DFT results

Al8PAs5Sb2 (Cm) by DFT-PBEsol => computed largest eigenvalue gap in the neighborhood of the Fermi level 0.391 eV, computed energy gap between occupied and unoccupied states 0.391 eV
GeSi3 (Pm, no. 6) by HISS => computed largest eigenvalue gap in the neighborhood of the Fermi level 1.031 eV, computed energy gap between occupied and unoccupied states 1.031 eV
Li4Sr3Si2N6 (C2/m, no. 12) by DFT (LDA) => computed largest eigenvalue gap in the neighborhood of the Fermi level 1.972 eV, computed energy gap between occupied and unoccupied states 1.972 eV
La2Y2Lu2O9 (P-3m1, no. 164), yttrium-site zirconium, 1 in 6 by DD-RSH-CAM => computed largest eigenvalue gap in the neighborhood of the Fermi level 4.193 eV, computed energy gap between occupied and unoccupied states 1.921 eV, total spin magnetic moment of the cell 1 Bohr magnetons, max. atomic spin moment ms 0.046 Bohr magnetons
Zr2TiSe6, neutral antisite titanium on the zirconium sublattice in a sheet, 36-atom cell by HISS => computed largest eigenvalue gap in the neighborhood of the Fermi level 1.208 eV, computed energy gap between occupied and unoccupied states 1.208 eV
InGaPAs (P-4m2, no. 115), phosphorus-site germanium (next to 4 In), 1 in 8 by r2SCAN+D3(BJ)-ATM => computed largest eigenvalue gap in the neighborhood of the Fermi level 0.659 eV, computed energy gap between occupied and unoccupied states 0.000 eV
MgCdS2 (P-4m2, no. 115), neutral cadmium vacancy, 32-atom cell by MVS => computed largest eigenvalue gap in the neighborhood of the Fermi level 3.034 eV, computed energy gap between occupied and unoccupied states 0.000 eV
cinnabar-type CdTe, cadmium-site manganese, 1 in 12 by hybrid DFT (HSE06) => computed largest eigenvalue gap in the neighborhood of the Fermi level 0.886 eV, computed energy gap between occupied and unoccupied states 0.886 eV, total spin magnetic moment of the cell 5 Bohr magnetons, max. atomic spin moment ms 4.643 Bohr magnetons; vs lab value: undoped CdTe (F-43m): band gap = 1.44 eV (298 K)
stannite Cu2ZnSiTe4 (I-42m), Ca substituting for Cu, 1 in 8 by hybrid DFT (HSE06) => computed largest eigenvalue gap in the neighborhood of the Fermi level 0.906 eV, computed energy gap between occupied and unoccupied states 0.000 eV; vs lab value: undoped Cu2ZnSiTe4 (stannite, I-42m): band gap = 1.47 eV (300 K, direct)
Na2ThP2 (P-3m1, no. 164), phosphorus-site silicon, 1 in 18 by hybrid DFT (HSE06) => computed largest eigenvalue gap in the neighborhood of the Fermi level 0.880 eV, total spin magnetic moment of the cell 1 Bohr magnetons, max. atomic spin moment ms 0.184 Bohr magnetons
Si (P2221, no. 17) by BEEF-vdW => computed largest eigenvalue gap in the neighborhood of the Fermi level 1.014 eV, computed energy gap between occupied and unoccupied states 1.014 eV; vs lab value: Si (diamond structure, Fd-3m): band gap = 1.1 eV (0 K)
MgHgSe2 (P21/m, no. 11), neutral hydrogen interstitial, 32-atom cell by DFT (r2SCAN) => computed largest eigenvalue gap in the neighborhood of the Fermi level 0.692 eV, computed energy gap between occupied and unoccupied states 0.000 eV
InGaSe2 (P3m1, no. 156), neutral selenium vacancy (site 4 of 4), 32-atom cell by hybrid DFT (HSE06) => computed largest eigenvalue gap in the neighborhood of the Fermi level 0.971 eV, computed energy gap between occupied and unoccupied states 0.971 eV
wolframite NiWO4, oxygen-site hydrogen (next to 1 Ni and 2 W), 12.5% H by hybrid DFT (HSE06) (remark: not the ground state) => computed largest eigenvalue gap in the neighborhood of the Fermi level 2.333 eV, computed energy gap between occupied and unoccupied states 0.770 eV, total spin magnetic moment of the cell 3 Bohr magnetons, max. atomic spin moment ms 1.692 Bohr magnetons; vs lab value: NiWO4 (P2/c): optical gap = 3.0 eV (from a Tauc plot that assumes an indirect gap, at room temperature, by optical absorption, on a platelet of compacted powder)
Ti2HgCl4 (P-1, no. 2), chlorine-site bromine (site 2 of 2), 1 in 16 by HISS (remark: doubtful: the cells may differ in a second way, such as a distortion that only some of them made, so their differences needn't come from the stated change) => computed largest eigenvalue gap in the neighborhood of the Fermi level 0.913 eV, computed energy gap between occupied and unoccupied states 0.913 eV
Cd4Zn3S7 (Imm2, no. 44) by DD-RSH-CAM => computed largest eigenvalue gap in the neighborhood of the Fermi level 2.785 eV, computed energy gap between occupied and unoccupied states 2.785 eV
Ge2Si9C (Cm), neutral Ge-on-Si antisite (site 1 of 5), 48-atom cell by hybrid DFT (HSE06) => computed largest eigenvalue gap in the neighborhood of the Fermi level 0.943 eV, computed energy gap between occupied and unoccupied states 0.943 eV
gamma-InSe, selenium-site lead (site 2 of 2), 1 in 14 by HSE06+D3(BJ) => computed largest eigenvalue gap in the neighborhood of the Fermi level 0.447 eV, computed energy gap between occupied and unoccupied states 0.447 eV; vs lab value: undoped InSe (γ, R3m): band gap = 1.25 eV (single crystal, 298 K, PL peak energy, exfoliated multilayer flake about 20 nm thick, photoluminescence)
InGa5AlSb7 (Cm, no. 8), neutral interstitial aluminum, 28-atom cell by hybrid DFT (HSE06) => computed largest eigenvalue gap in the neighborhood of the Fermi level 0.527 eV, computed energy gap between occupied and unoccupied states 0.000 eV
Lu2SiO5 (P21/c), Co substituting for Si, 1 in 4 by N12-SX => computed largest eigenvalue gap in the neighborhood of the Fermi level 2.492 eV, computed energy gap between occupied and unoccupied states 1.898 eV, total spin magnetic moment of the cell 5 Bohr magnetons, max. atomic spin moment ms 3.117 Bohr magnetons; vs lab value: undoped Lu2SiO5 (C2/c): optical gap = 6.6 eV (8 K)
wurtz-stannite Ag2CdGeS4, sulfur-site tellurium (site 1 of 3), 1 in 16 by hybrid DFT (HSE06) => computed largest eigenvalue gap in the neighborhood of the Fermi level 1.441 eV, computed energy gap between occupied and unoccupied states 1.441 eV; vs lab value: undoped Ag2CdGeS4 (orthorhombic, Pna2_1, Pna21): band gap = 2.32 eV
Zn8S5Se3 (R3m, no. 160), neutral selenium vacancy (site 2 of 3), 48-atom cell by DFT-PBEsol => computed largest eigenvalue gap in the neighborhood of the Fermi level 1.445 eV, computed energy gap between occupied and unoccupied states 1.445 eV
Ga2PAs (Pmc21, no. 26) by GW (G₀W₀@HSE06) => computed largest eigenvalue gap in the neighborhood of the Fermi level 1.880 eV, computed energy gap between occupied and unoccupied states 1.880 eV; vs lab value: GaP0.5As0.5 (alloy, F-43m): band gap = 2.05 eV
Y3GaS6 (Cmc21, no. 36), gallium-site tin, 1 in 4 by DFT-PBEsol => computed largest eigenvalue gap in the neighborhood of the Fermi level 1.042 eV, computed energy gap between occupied and unoccupied states 0.103 eV; vs lab value: undoped Y3GaS6 (Cmc21): band gap = 2.88 eV (powder, optical absorption edge)
VPt3S2Se6, free-standing 2D crystal by HISS => computed largest eigenvalue gap in the neighborhood of the Fermi level 1.418 eV, computed energy gap between occupied and unoccupied states 1.418 eV, max. atomic spin moment ms 1.328 Bohr magnetons
Pd3NiS4 (P42/m, no. 84), neutral palladium vacancy (site 1 of 2), 32-atom cell by hybrid DFT (HSE06) => computed largest eigenvalue gap in the neighborhood of the Fermi level 0.828 eV, computed energy gap between occupied and unoccupied states 0.000 eV
SrBi2O6 (P-31m), Y substituting for Sr, 1 in 6 by hybrid DFT (HSE06) => computed largest eigenvalue gap in the neighborhood of the Fermi level 2.472 eV, computed energy gap between occupied and unoccupied states 0.000 eV; vs lab value: undoped SrBi2O6 (PbSb2O6 type, P-31m): band gap = 1.93 eV
hexagonal GeSb4Te7 (P-3m1), Rh substituting for Sb (site 1 of 2), 1 in 12 by DFT (r2SCAN) => computed largest eigenvalue gap in the neighborhood of the Fermi level 0.245 eV, computed energy gap between occupied and unoccupied states 0.245 eV; vs lab value: GeSb4Te7 (amorphous): optical gap = 0.5 eV (film, optical transmission)
Ga3AlP2Sb2 (Cmm2, no. 35) by DFT-PBEsol => computed largest eigenvalue gap in the neighborhood of the Fermi level 0.249 eV, computed energy gap between occupied and unoccupied states 0.249 eV
6H-SiC (P63mc, no. 186), carbon-site fluorine (site 1 of 3), 1 in 24 by PBE0 (remark: doubtful: the cell, or its vacuum, may be too small for this result) => computed largest eigenvalue gap in the neighborhood of the Fermi level 1.918 eV; vs lab value: undoped SiC (6H, P63mc): band gap = 3.03 eV (300 K)
orthorhombic V2O5 (Pmmn, no. 59) by hybrid DFT (HSE06) => computed largest eigenvalue gap in the neighborhood of the Fermi level 3.380 eV, computed energy gap between occupied and unoccupied states 3.380 eV; vs lab value: band gap = 2.1 eV
SiSn (C2), Bi substituting for Sn (site 3 of 5), 1 in 15 by hybrid DFT (HSE06) => computed largest eigenvalue gap in the neighborhood of the Fermi level 0.348 eV, computed energy gap between occupied and unoccupied states 0.000 eV